According to DFT (r2SCAN), IrCdTlH6 in P312, #149 has a theoretical energy gap of 1.76 eV.

According to hybrid DFT (HSE06), RbK2GdF6 in C2/m has a theoretical energy gap of 7.85 eV.

At the hybrid DFT (HSE06) level, Cd2P3I in C2/c shows a theoretical energy gap of 1.79 eV. When it is measured, the band gap is 1.74 eV (powder).

According to hybrid DFT (HSE06), BaLaGaO4 in P212121 has a theoretical energy gap of 5.66 eV.

At the hybrid DFT (HSE06) level, Hf3NbS8 in R-3m, #166 shows a theoretical energy gap of 0.00 eV.

According to hybrid DFT (HSE06), KO2 in Immm has a theoretical energy gap of 1.85 eV.

According to hybrid DFT (HSE06), RbMgScO3 in Cmcm, #63 has a theoretical energy gap of 5.77 eV.

At the hybrid DFT (HSE06) level, Y2TeO6 in P212121, #19 shows a theoretical energy gap of 5.26 eV.